Calculations on Ti2MnFeRu4 (space group I4/mmm) with HSE06 yield a magnetization M of 0.92 Bohr magnetons per atom. With HSE06, we obtain for corundum-type vanadium sesquioxide (space group R-3c) (-3.6% (10-10) biaxial strain, out-of-plane dimension fixed) a magnetization M of 0.80 Bohr magnetons per atom. With r2SCAN, we obtain for FeAlH6 (space group R-3) a magnetization M of 0.12 Bohr magnetons per atom. Calculations on L12 Ni3Pd with MGGAC yield a magnetization M of 0.67 Bohr magnetons per atom. Experimentally, Ni0.75Pd0.25 (alloy, Fm-3m) has a saturation moment per atom of 0.59 μB. Calculations on Ba2Er2O5 (space group C2/m) with r2SCAN+SOC yield a magnetization M of 0.66 Bohr magnetons per atom. Calculations on Ti4Co3Cu (space group Pmmm) (+1.5% shear, axes [100] and [010]) with PBEsol yield a magnetization M of 0.10 Bohr magnetons per atom. With r2SCAN, we obtain for Fe3Mo3Ge2 (space group R32) (remark: doubtful: two programs disagree under PBEsol) a magnetization M of 0.88 Bohr magnetons per atom. Calculations on AgMnInTe3 (space group P1) with PBEsol yield a magnetization M of 0.00 Bohr magnetons per atom. Calculations on Y2CrN (space group R-3m) (-1.5% equibiaxial strain in (0001)) with PBEsol+SOC yield a magnetization M of 0.93 Bohr magnetons per atom. With vdW-DF, we obtain for TiFeCoSi (space group F-43m) (+1.5% (001) biaxial strain, out-of-plane dimension fixed) a magnetization M of 0.25 Bohr magnetons per atom. Experiment gives unstrained TiFeCoSi (F-43m) a saturation moment per atom of 0.3108 μB (magnetometry). With r2SCAN, we obtain for ScZrCo2 (space group Cmmm) (remark: doubtful: two programs disagree under PBEsol) a magnetization M of 0.30 Bohr magnetons per atom. With rVV10, we obtain for vanadium ditelluride (space group P-3m1) (+2.4% shear, axes [1-100] and [0001]) a magnetization M of 0.39 Bohr magnetons per atom. Calculations on Sr2Pd2Mn2SiGe3 (space group C2) with optB86b-vdW yield a magnetization M of 0.60 Bohr magnetons per atom. Calculations on LiRuF6 (space group P312) (+3% equibiaxial strain in (11-20)) with LMBJ yield a magnetization M of 0.38 Bohr magnetons per atom. With HSE06, we obtain for FeGaSi (space group F-43m) (in the FeGaGe lattice) (remark: doubtful: the cells may be in different spin or electronic states, so their differences needn't come from the stated change) a magnetization M of 0.71 Bohr magnetons per atom. Calculations on Ca3Fe2PbO9 (space group P-3m1) with LDA yield a magnetization M of 0.38 Bohr magnetons per atom. With PBEsol, we obtain for Ta5Fe (space group P4/mmm) (+2.4% equibiaxial strain in (100)) a magnetization M of 0.07 Bohr magnetons per atom. Calculations on Mo3Co2Ni (space group P-6m2) with OFR2 yield a magnetization M of 0.18 Bohr magnetons per atom. With MS1, we obtain for FeTiF6 (space group P-1) (remark: not the ground state) a magnetization M of 0.00 Bohr magnetons per atom. Calculations on MnN (space group P-62m) with r2SCAN+SOC yield a magnetization M of 1.36 Bohr magnetons per atom. With r2SCAN, we obtain for VReS3Se (space group P3m1) (in the WReS3Se lattice) a magnetization M of 0.26 Bohr magnetons per atom. With PBEsol, we obtain for VWRhNi (space group Pmmm) (in the VWRhPt lattice) a magnetization M of 0.00 Bohr magnetons per atom. With LDA, we obtain for MnHgS2 (space group P3m1) a magnetization M of 1.22 Bohr magnetons per atom. With r2SCAN, we obtain for PdNi2In (space group P4/mmm) a magnetization M of 0.21 Bohr magnetons per atom.